First-principles data

SiC3 (space group #44), uniaxial strain ∥ [100]: +3%, transverse dimensions constant by GFN1-xTB (tight binding) -> theoretical E_g (direct) 1.572 eV
SrSc2PbO6 (space group #123), under 3 GPa pressure by PW91 -> N(E) within ~0.2 eV of E_F 0.951 states/eV per atom
Zn2AsBr (space group #3), +1.6% equibiaxial strain in (001) by PBE+D3(BJ) -> theoretical electronic band gap 0.46 eV
beta-Ge3N4, ε_[1-100] = -0.75%, uniaxial by PET-OMat-S+D3(BJ) (machine-learned potential) -> energy relative to the unstrained structure 0.450 meV/atom, uniaxial stress σ (positive in tension) -1.552 GPa
CdIn2GeO6 (space group P-6m2), at 5 GPa by DFT (PBE) -> average volume per atom 13.1 Å³/atom
ordered AlAs0.75Sb0.25 (space group #38) by DFT (PBE) -> density ρ 3.752 g/cm³, average distance from each atom to its closest neighbor 2.510 Å, cell length a 4.144 Å, lattice parameter b 8.289 Å, length of lattice vector c 11.71 Å, average distance from the Al site to its 4 nearest neighbors 2.538 Å
L12 MnPt3 (space group #221) by MACE-MPA-0 (machine-learned potential) -> arithmetic mean of the Voigt and Reuss shear moduli 91.04 GPa, modulus of elasticity (Hill average) 242.6 GPa, C11 328.0 GPa, C12 197.6 GPa, C44 113.8 GPa, Poisson's ratio (Hill) 0.332
ordered MnSe0.5Te0.5 (space group #187) by MACE-MPA-0 (machine-learned potential) -> incompressibility 45 GPa
ordered MnS0.5Te0.5 (space group #166) by PET-OMat-S (machine-learned potential) (remark: not the ground state) -> C44 38.92 GPa, Poisson's ratio (Hill) 0.228, polycrystalline longitudinal sound velocity 4.041 km/s, polycrystalline shear wave velocity 2.399 km/s, Debye characteristic temperature from elastic data 296.0 K
Pb2ZrTiO6 (space group #38), +0.75% equibiaxial strain in (001) by DFT (PBE) (remark: doubtful) -> m_e* 0.30 mₑ
rhombohedral Ba2BiTaO6, -3% biaxial strain parallel to (0001), zero out-of-plane strain by DFT (PBE) -> theoretical electronic band gap 2.43 eV [experiment: Ba2BiTaO6 (R-3): band gap = 3.2 eV (film, 40 nm, optical absorption)]
TaSSe (space group P63mc) by PBE+D3(BJ) -> average volume per atom 20.2 Å³/atom
rock-salt MgS (space group Fm-3m), at 5 GPa by DFT (PBE) -> static ε_r 13.1 [experiment: MgS (rock salt, Fm-3m) at ambient pressure: static permittivity = 11]
ordered Au3Sn0.5Ge0.5 (space group #25) by r2SCAN meta-GGA -> enthalpy of formation 0.06 eV per atom
beta-GaSe (space group #194), -0.8% equibiaxial strain in (0001) by PET-OMat-S+D3(BJ) (machine-learned potential) -> average volume per atom 24.3 Å³/atom [experiment: unstrained GaSe (P63/mmc): volume = 24.13 Å³/atom (diffraction)]
Cd2Sn2SSe3 (space group #160), +1% equibiaxial strain in (10-10) by DFT-LDA -> average volume per atom 23.3 Å³/atom